- Au2YMg (space group P4/mmm): DFT (PBEsol) bulk modulus B 89 GPa
- Ga5P3Se3 (space group Pmm2): DFT (PBEsol) formation energy from the elements -0.47 eV per atom
- RbTe (space group Pbam), uniaxial [100] strain of +2.4%: DFT (PBEsol) lowest Γ-point phonon frequency excluding acoustic modes (imaginary reported as negative) 17.61 cm^-1
- Cr2NbWN4 (space group P3m1), +1.6% biaxial strain in the (0001) plane: HSE06 hybrid DFT DOS within ~0.2 eV of E_F 0.214 states/eV per atom
- AlAuMg2Te4 (space group I-42m): DD-r²SCANH calculated minimum direct band gap 2.270 eV
- ZrBiLaBaO6 (space group R3): vdW-DF-cx (remark: doubtful: it includes the strain energy of another functional's geometry) formation energy from the elements -2.92 eV per atom
- Cu2BeGeS4 (space group I-4): PET-OMat-S (machine-learned potential) C44 54.50 GPa, Poisson's ratio from the Hill-averaged bulk and shear moduli 0.283, aggregate compressional wave velocity V_P 5.821 km/s, S-wave velocity of the polycrystalline material 3.200 km/s, θ_D from the mean sound velocity 409.2 K
- CO2 (space group Pnma): rVV10 (remark: doubtful: two programs disagree under rVV10) mean atomic volume 14.0 A^3/atom [lab value: CO2 (Pa-3): volume 14.82 Å³/atom (150 K, diffraction)]